DFT results

- Ge$_{2}$AlTaO$_{6}$ (P4/mmm, tetragonal): DFT (PBEsol) formation energy -2.06 eV atom⁻¹
- Mn2BiSb2O7 (Cmc21): PBE+U formation energy -1.70 eV atom⁻¹
- HfTaNb$_{2}$N$_{4}$ (P3m1, trigonal): rev-vdW-DF2 (remark: doubtful: it includes the strain energy of another functional's geometry) formation energy -1.41 eV atom⁻¹
- MoVSi$_{2}$ (Cmmm, orthorhombic): PET-OMat-S (machine-learned potential) formation energy -0.16 eV atom⁻¹
- Pb$_{2}$BiTaO$_{6}$ (P4/mmm, tetragonal): r2SCAN meta-GGA (remark: doubtful: it includes the strain energy of another functional's geometry) formation energy -1.68 eV atom⁻¹
- PdNi$_{3}$Ge$_{2}$Si$_{2}$ (Pm, monoclinic): PET-OMat-S (machine-learned potential) formation energy -0.38 eV atom⁻¹
- TaMnPb2Si2 (C2/m): DFT (PBEsol) formation energy 0.31 eV atom⁻¹
- cubic double perovskite MgSr$_{2}$TeO$_{6}$ (Fm$\bar{3}$m, cubic): DFT (PBE) formation energy -2.31 eV atom⁻¹
- LiSi (Fd$\bar{3}$m, cubic): SevenNet-l3i5 (machine-learned potential) formation energy 0.09 eV atom⁻¹; vs measured: LiSi (I41/a): formation enthalpy = -36.61 kJ/mol (powder, 298 K)
- BaMgCd$_{4}$Sb$_{4}$ (P2/m, monoclinic): DFT-LDA (remark: doubtful: it includes the strain energy of another functional's geometry) formation energy -0.27 eV atom⁻¹
- Pb$_{2}$Zn$_{2}$STe$_{3}$ (Pm, monoclinic): DFT (PBEsol) formation energy -0.34 eV atom⁻¹
- TiTaCSi (R3m, rhombohedral): SevenNet-l3i5 (machine-learned potential) formation energy -0.74 eV atom⁻¹
- Mg$_{2}$Zn (P$\bar{6}$m2, hexagonal): revPBE formation energy 0.00 eV atom⁻¹
- InGaPAs (Pmm2, orthorhombic): DFT (PBE) formation energy -0.28 eV atom⁻¹
- ordered Zr$_{0.25}$Ti$_{0.75}$Si$_{2}$ (Amm2, orthorhombic): DFT (PBE) formation energy -0.57 eV atom⁻¹
- HfSnS$_{4}$, sheet: PET-OMAD-S (machine-learned potential) formation energy -0.97 eV atom⁻¹
- Hf$_{2}$Zr$_{5}$N$_{7}$ (R$\bar{3}$m, rhombohedral): SevenNet-0 (machine-learned potential) formation energy -1.73 eV atom⁻¹
- WAs (P6$_{3}$mc, hexagonal): DFT (PBEsol) formation energy 0.41 eV atom⁻¹
- antifluorite Ca$_{2}$Ge: DFT-LDA formation energy -0.63 eV atom⁻¹
- BaAl$_{2}$SnO$_{6}$ (P4/mmm, tetragonal): DFT (PBE) (remark: doubtful: it includes the strain energy of another functional's geometry) formation energy -2.16 eV atom⁻¹
- Mn$_{6}$PbCSn$_{3}$ (P6$_{3}$/mmc, hexagonal): DFT (PBE) formation energy 0.05 eV atom⁻¹
- Ge$_{2}$Sc$_{2}$Te$_{5}$ (P$\bar{3}$m1, trigonal): DFT-LDA (remark: doubtful: it includes the strain energy of another functional's geometry) formation energy -0.66 eV atom⁻¹
- GePdO$_{2}$ (Imma, orthorhombic): MACE-MPA-0 (machine-learned potential) (remark: doubtful: it relaxed to a cell whose proportions differ from the given one's by over 8%) formation energy -0.93 eV atom⁻¹
- ScTaO$_{4}$ (Cmc2$_{1}$, orthorhombic): r2SCAN meta-GGA (remark: doubtful: it includes the strain energy of another functional's geometry) formation energy -3.36 eV atom⁻¹
- Fe2IrPdNi4 (#47): PET-OMat-S (machine-learned potential) formation energy -0.02 eV atom⁻¹
- SrTaNb$_{2}$O$_{6}$ (Amm2, orthorhombic): DFT (PBE) formation energy -2.27 eV atom⁻¹
- LiAlCl$_{4}$, sheet: PBE+D3(BJ)+SOC (remark: doubtful: it includes the strain energy of another functional's geometry) formation energy -1.69 eV atom⁻¹
- Sc2AlGaO6 (R3): DFT (PBE) (remark: doubtful: it includes the strain energy of another functional's geometry) formation energy -2.90 eV atom⁻¹
- Zr$_{3}$CN (R3m, rhombohedral): DFT (PBE) (remark: doubtful: it includes the strain energy of another functional's geometry) formation energy -1.12 eV atom⁻¹
- ordered Hf$_{0.5}$Zr$_{0.5}$N (P4/mmm, tetragonal): DFT (PBE) formation energy -1.76 eV atom⁻¹
- Y$_{4}$Bi$_{2}$NbSbS$_{14}$ (C2/m, monoclinic): DFT (PBEsol) (remark: doubtful: it includes the strain energy of another functional's geometry) formation energy -1.11 eV atom⁻¹
- stannite Cu$_{2}$HgSiTe$_{4}$: DFT-LDA formation energy -0.05 eV atom⁻¹